Calculations on Y2AgAsTe2 in I-4m2, no. 119 with DFT-PBEsol yield an elastic Debye temperature of 95.71 K.
Calculations on WTaGe2 in Pm, no. 6 with HSE03 yield a density of states within about 0.2 eV of the Fermi level of 0.422 states/eV per atom and a mean Fermi velocity of 5.595 10⁵ m/s.
With DFT-HSE06, we obtain for Nb5Ga in P2/m a density of states within about 0.4 eV of the Fermi level of 0.714 states/eV per atom.
With vdW-DF2, we obtain for PbZnP2 in I-42d, no. 122 ((001) biaxial strain, ε = +3%) a lowest optical phonon at the zone centre (negative if imaginary) of 57.49 cm⁻¹.
Calculations on iron germanide in Pm-3m, no. 221 with DFT-r2SCAN yield a volume of 11.7 Å³/atom. Experiment gives FeGe (P213) a volume of 12.89 Å³/atom (diffraction).
With r²SCAN+D3(BJ)-ATM, we obtain for CdZn2SSe2 in Cm a hole mass (harmonic mean over directions) of 0.328 m_e.
With DFT-r2SCAN, we obtain for Sr2Au3Ge in R-3m a density of states within about 0.2 eV of the Fermi level of 0.378 states/eV per atom.
Calculations on SnInAlSrO6 in R3, no. 146 (biaxially strained by +2% in the (11-20) plane, cell otherwise fixed) with r²SCAN+D3(BJ) yield a mean electronic relative permittivity of 3.198 and a long-wavelength refractive index (mean over directions) of 1.788.
Calculations on Rh2PtSc in P4/mmm, no. 123 (under 10 GPa pressure) with PET-OMat-S (machine-learned potential) yield a volume of 14.7 Å³/atom.
With DFT-r2SCAN, we obtain for GaAl3Sb3As in Pm (remark: without LO-TO splitting) a top optical phonon of 352 cm-1.
With OFR2, we obtain for TiRuPt in P63/mmc (remark: doubtful: it includes the strain energy of another functional's geometry) an energy of formation of -0.65 eV/atom.
With EAM (force field), we obtain for face-centered cubic palladium (+0.8% [111] uniaxial strain) a volume of 14.8 Å³/atom. Experimentally, unstrained Pd (Fm-3m) has a volume of 14.71 Å³/atom (diffraction).
Calculations on Zn4Sb2IBr in I-4, no. 82 (in the Zn4As2IBr lattice) with M06-SX yield a computed smallest direct gap of 2.245 eV.
Calculations on CuZn2Pd5 in I4/mmm, no. 139 with DFT-HSE06 yield a volume of 14.3 Å³/atom.
Calculations on HfSr2O4 in Pbam, no. 55 ((001) biaxial strain, ε = +3%) with DFT-r2SCAN yield an energy relative to the unstrained cell of 19.93 meV/atom and a mean in-plane stress, positive in tension of 6.828 GPa.
Calculations on Ag2La2Sr2SeS5 in Cm, no. 8 with DFT-r2SCAN yield a volume of 25.7 Å³/atom.